Calculated properties

According to DFT-r2SCAN, a neutral gallium interstitial in LuGaO$_3$ in No. 12 (30-atom cell, from the pure elements) (remark: doubtful: it includes the strain energy of another functional's geometry) has a formation energy E$_f$ of 3.2 eV.
According to PET-OMat-S+D3(BJ) (machine-learned potential), a neutral Ge-on-Ti antisite (next to 4 Ge, 1 S and 4 Se) in Ti2Ge2SeS in P4mm (24-atom cell, from the pure elements) has a formation energy E$_f$ of 3.6 eV.
At the PET-OMat-S+D3(BJ) (machine-learned potential) level, a neutral missing molybdenum atom in ordered W$_{0.5}$Mo$_{0.5}$S$_{1.5}$Se$_{0.5}$ in No. 156 (24-atom cell, from the pure elements) shows a formation energy E$_f$ of 5.5 eV.
At the vdW-DF level, a neutral missing selenium atom (site 3 of 4) in Cd$_3$SSe$_2$ in No. 8 (36-atom cell, from the pure elements) (remark: doubtful: it includes the strain energy of another functional's geometry) shows a formation energy E$_f$ of 1.5 eV.
At the DFT-PBEsol level, a neutral missing antimony atom (site 3 of 4) in InGa$_5$As$_2$Sb$_4$ in No. 1 (24-atom cell, from the pure elements) (remark: doubtful: it includes the strain energy of another functional's geometry) shows a formation energy E$_f$ of 2.3 eV.
At the DFT-PBEsol level, a neutral missing magnesium atom in MgSi$_2$ in No. 166 (48-atom cell, Mg-rich) (remark: doubtful) shows a formation energy E$_f$ of 1.2 eV.
At the MACE-MPA-0 (machine-learned potential) level, a neutral germanium-on-silicon antisite in SnSi$_2$Ge$_3$ in No. 119 (30-atom cell, from the pure elements) shows a formation energy E$_f$ of -0.1 eV.
At the DFT-PBEsol level, a neutral missing niobium atom in ordered Ta$_{0.8}$Nb$_{0.2}$C in No. 166 (40-atom cell, from the pure elements) shows a formation energy E$_f$ of 4.8 eV.
According to DFT-r2SCAN, a neutral missing magnesium atom (site 1 of 2) in ordered Mg$_{0.5}$Cd$_{0.25}$Hg$_{0.25}$Te in No. 6 (32-atom cell, from the pure elements) has a formation energy E$_f$ of 4.0 eV.
At the GFN1-xTB (tight binding) level, a neutral Nb vacancy in Nb in Im-3m (32-atom cell, from the pure elements) shows a formation energy E$_f$ of 0.6 eV. When Nb (Im-3m) is measured, the vacancy formation energy is 2.65 eV (by positron annihilation).
At the PET-OMat-S (machine-learned potential) level, a neutral Ta-on-W antisite in TaWC in P3m1 (27-atom cell, from the pure elements) shows a formation energy E$_f$ of -0.9 eV.
At the BLYP level, a neutral missing cobalt atom (next to 6 Co, 1 Ge and 6 Si) in ordered CoGe$_{0.25}$Si$_{0.75}$ in No. 146 (32-atom cell, from the pure elements) (remark: doubtful: it includes the strain energy of another functional's geometry) shows a formation energy E$_f$ of 0.5 eV.
According to DFT-PBEsol, a neutral missing oxygen atom (site 1 of 6) in La$_2$LuScO$_6$ in No. 6 (30-atom cell, from the pure elements) (remark: doubtful) has a formation energy E$_f$ of 6.2 eV.
According to r2SCAN+rVV10, neutral interstitial oxygen in HfSnSSe$_3$ in No. 156 (24-atom cell, from the pure elements) (remark: doubtful: it includes the strain energy of another functional's geometry) has a formation energy E$_f$ of -1.4 eV.
According to PET-OMAD-S+D3(BJ) (machine-learned potential), neutral interstitial lithium in selenium in No. 152 (27-atom cell, from the pure elements) has a formation energy E$_f$ of -1.1 eV.
According to DFT-r2SCAN, a neutral silicon-on-germanium antisite (site 1 of 3) in ordered Ge$_{1.5}$Si$_{1.5}$N$_4$ in No. 9 (28-atom cell, from the pure elements) has a formation energy E$_f$ of -2.4 eV.
According to DFT-PBEsol, a neutral missing oxygen atom (site 2 of 4) in W$_2$ReO$_9$ in No. 65 (24-atom cell, from the pure elements) has a formation energy E$_f$ of 4.4 eV.
According to PBE+D3(BJ), a neutral Br-on-Cl antisite (site 5 of 6) in Ru2Cl3Br3 in Pm (32-atom cell, from the pure elements) has a formation energy E$_f$ of 0.2 eV.
According to DFT-PBEsol, a neutral yttrium interstitial in yttrium hexaboride in No. 221 (28-atom cell, Y-rich) (remark: doubtful: it includes the strain energy of another functional's geometry) has a formation energy E$_f$ of 3.7 eV.
At the DFT-PBEsol level, a neutral missing zirconium atom in ordered Hf$_{0.5}$Zr$_{0.5}$Si in No. 31 (32-atom cell, from the pure elements) shows a formation energy E$_f$ of 4.1 eV.
According to optB86b-vdW, neutral interstitial hydrogen in InGaO$_3$ in No. 155 (40-atom cell, from the pure elements) (remark: doubtful: it includes the strain energy of another functional's geometry) has a formation energy E$_f$ of 1.4 eV.
According to DFT (LDA), a neutral vanadium-on-titanium antisite in TiVO$_4$ in No. 65 (24-atom cell, from the pure elements) has a formation energy E$_f$ of 1.9 eV.
According to DFT-r2SCAN, a neutral missing germanium atom in GeSi$_4$C in No. 156 (24-atom cell, from the pure elements) has a formation energy E$_f$ of 3.4 eV.
According to SevenNet-l3i5 (machine-learned potential), a neutral Ta vacancy in TaNbN in P4/nmm (24-atom cell, from the pure elements) (remark: doubtful: it relaxed to a cell whose proportions differ from the given one's by over 8%) has a formation energy E$_f$ of 2.1 eV.
According to MACE-MPA-0 (machine-learned potential), a neutral missing silicon atom (site 6 of 6) in ordered Si$_{0.5}$Ge$_{0.5}$ in No. 8 (36-atom cell, Ge-rich) has a formation energy E$_f$ of 2.1 eV.
According to DFT-PBEsol, a neutral oxygen interstitial in ordered Mg$_{0.5}$Zn$_{0.5}$O in No. 160 (28-atom cell, from the pure elements) has a formation energy E$_f$ of 1.4 eV.
According to DFT-PBEsol, a neutral magnesium interstitial in PbMgSeTe in No. 160 (28-atom cell, from the pure elements) has a formation energy E$_f$ of 1.4 eV.
According to PET-MAD-S 1.6 (machine-learned potential), a neutral As vacancy (next to 3 Ga and 1 In) in CuPt-ordered InGaAs2 in R3m (28-atom cell, from the pure elements) has a formation energy E$_f$ of 3.0 eV.
According to SevenNet-0 (machine-learned potential), a neutral S vacancy (site 2 of 4) in Mg5ZnS6 in Cmmm (24-atom cell, from the pure elements) has a formation energy E$_f$ of 2.8 eV.
At the PET-MAD-S 1.6 (machine-learned potential) level, a neutral Ba vacancy (next to 4 Al, 8 Ba and 3 Sb) in Ba2AlSb in Amm2 (32-atom cell, from the pure elements) shows a formation energy E$_f$ of 2.2 eV.
According to PET-MAD-S 1.6 (machine-learned potential), a neutral selenium-on-sulfur antisite (site 1 of 3) in ordered HgS$_{0.375}$Se$_{0.375}$Te$_{0.25}$ in No. 156 (48-atom cell, from the pure elements) has a formation energy E$_f$ of -0.1 eV.
At the revPBE level, a neutral cobalt-on-silver antisite in CoAgAl$_2$ in No. 123 (under -2.4% of biaxial strain in the (001) plane (on the ordered crystal's own axes), 32-atom cell, from the pure elements) (remark: doubtful: it includes the strain energy of another functional's geometry) shows a formation energy E$_f$ of -0.5 eV.